First-principles data

[PBE] MgAl3 [Cmmm], biaxial ε_∥ = +1.5%, (001) plane: D(E) averaged from about 0.2 eV below to about 0.2 eV above E_F = 0.410 states/eV per atom, average in-plane stress (σ_xx + σ_yy)/2 (tensile > 0) = 1.352 GPa
[LDA] zinc-blende GaAs [F-43m], at 3 GPa: hole effective mass m_h* harmonically averaged over directions = 0.101 mₑ; vs measured: GaAs (F-43m) at ambient pressure: hole mass = 0.5 m_e (298 K)
[PBEsol] PbSi11 [P3m1]: cell parameter a = 3.902 Å, lattice constant c = 19.36 Å, mass per unit volume = 3.357 g cm⁻³, mean nearest-neighbour (NN) spacing = 2.369 Å
[GLLB-SC] NaAuF4 (sodium tetrafluoroaurate) [I4/mcm] (remark: doubtful): electron effective mass = 3.28 mₑ
[r2SCAN] ordered Cd0.75Hg0.25Se [R-3m]: cell volume per atom = 23.2 Å3/atom
[PBE] B2 NiZn, with the lattice vectors of NiMn: D(E) averaged from about 0.2 eV below to about 0.2 eV above E_F = 0.622 states/eV per atom, average Fermi velocity = 4.382 10⁵ m/s, largest local magnetic moment (spin contribution) = 0.000 μ_B
[PET-OMAD-S (machine-learned potential)] RuCuAg [I4mm]: Voigt–Reuss–Hill shear modulus = 57.88 GPa, polycrystalline Young's modulus (Hill) = 156.8 GPa, second-order elastic constant C11 = 265.6 GPa, second-order elastic constant C12 = 157.7 GPa, second-order elastic constant C13 = 147.9 GPa, second-order elastic constant C33 = 203.0 GPa
[PET-MAD-S 1.6 (machine-learned potential)] SnSi5C4Ge2 [P3m1], +1.5% biaxial strain in the (10-10) plane: ΔE vs. the undeformed cell = 5.714 meV atom⁻¹, average in-plane stress (σ_xx + σ_yy)/2 (tensile > 0) = 4.184 GPa
[LDA] Ta5NbN3 [Cm]: formation enthalpy = -1.35 eV/atom
[LDA] PbHgSe2 [R-3m], external pressure of 1 GPa: D(E) averaged from about 0.2 eV below to about 0.2 eV above E_F = 0.256 states/eV per atom, average Fermi velocity = 6.052 10⁵ m/s
[LDA] cubic LaAlO3 [Pm-3m], -1.5% uniaxial strain along [111]: cell volume per atom = 10.4 Å3/atom; vs measured: unstrained LaAlO3 (Pm-3m): volume = 11.11 Å³/atom (diffraction)
[PBE+D3(BJ)] beta-cristobalite-like carbon dioxide: formation enthalpy = -0.94 eV/atom
[PBEsol] NaAuBr2 [R-3m], external pressure of 1 GPa: computed lowest direct bandgap = 0.870 eV
[PBEsol] Ni2InBi [Pmn21]: D(E) averaged from about 0.2 eV below to about 0.2 eV above E_F = 0.599 states/eV per atom
[LDA] PbZrO3 (lead zirconium oxide) [P4mm], with the lattice vectors of PbTiO3: electron effective mass = 0.29 mₑ
[PBE] NaC [I41/acd], +0.75% biaxial strain in the (001) plane: computed bandgap = 3.43 eV
[GLLB-SC] InScS3, atomically thin sheet: computed bandgap = 1.65 eV
[r2SCAN] antifluorite beryllium carbide, uniaxial ε_[111] = -2.25%, ε_⊥ = 0: electron effective mass = 0.29 mₑ
[MACE-MPA-0 (machine-learned potential)] TiNbO4 [I-4m2]: cell volume per atom = 12.5 Å3/atom
[PBEsol] NaTiO2 [R-3m]: magnetic moment per atom = 0.14 μ_B/atom
[LAK] HfAlC2 [R-3m], biaxial ε_∥ = +2%, (0001) plane: D(E) averaged from about 0.2 eV below to about 0.2 eV above E_F = 0.489 states/eV per atom, average Fermi velocity = 4.732 10⁵ m/s, ΔE vs. the undeformed cell = 11.74 meV atom⁻¹, average in-plane stress (σ_xx + σ_yy)/2 (tensile > 0) = 8.355 GPa
[PET-OMat-S (machine-learned potential)] Zn2NiO3 [P-3m1]: B_0 = 173 GPa
[PBE] Cu3TeS3Cl [R3m], -2.4% biaxial (10-10) strain at constant perpendicular cell length: ΔE vs. the undeformed cell = 10.44 meV atom⁻¹, average in-plane stress (σ_xx + σ_yy)/2 (tensile > 0) = -3.385 GPa
[rVV10] Heusler ScAg2In: cell volume per atom = 19.8 Å3/atom; vs measured: volume = 18.97 Å³/atom (diffraction)
[SCC-DFTB (tight binding)] hexagonal diamond Si [P63/mmc], +0.5% uniaxial strain along [1-100]: minimum optical phonon frequency ω_min at the Γ point (imaginary modes negative) = 125.4 cm^-1
[PBEsol] ordered Mg0.5Zn0.5Se [P3m1]: computed bandgap = 1.59 eV
[PBE+D3(BJ)] ordered InSe0.75S0.25 [P3m1], biaxial ε_∥ = +2%, (0001) plane (remark: doubtful: the gap is so narrow that the bands may be crossed or inverted): computed bandgap = 0.13 eV
[PBE] CaMn9Si2 [I41/amd]: magnetic moment per atom = 0.72 μ_B/atom
[GFN1-xTB (tight binding)] HfSi2N4 [Cc], external pressure of 6 GPa: cell volume per atom = 10.9 Å3/atom
[r2SCAN] Eu3In2O5F2 [I4/mmm], with the lattice vectors of Ba3In2O5F2: largest local magnetic moment (spin contribution) = 6.924 μ_B
[PBEsol] wurtzite beryllium telluride (remark: without LO-TO splitting): top zone-centre optical mode = 511 cm^-1; vs measured: BeTe (F-43m): highest zone-centre phonon = 461 cm⁻¹ (film, Raman scattering)
[PBE] ordered Hf0.5Ti0.5N [Pmmn], -3% biaxial (001) strain at constant perpendicular cell length: D(E) averaged from about 0.2 eV below to about 0.2 eV above E_F = 0.343 states/eV per atom, ΔE vs. the undeformed cell = 41.16 meV atom⁻¹, average in-plane stress (σ_xx + σ_yy)/2 (tensile > 0) = -21.81 GPa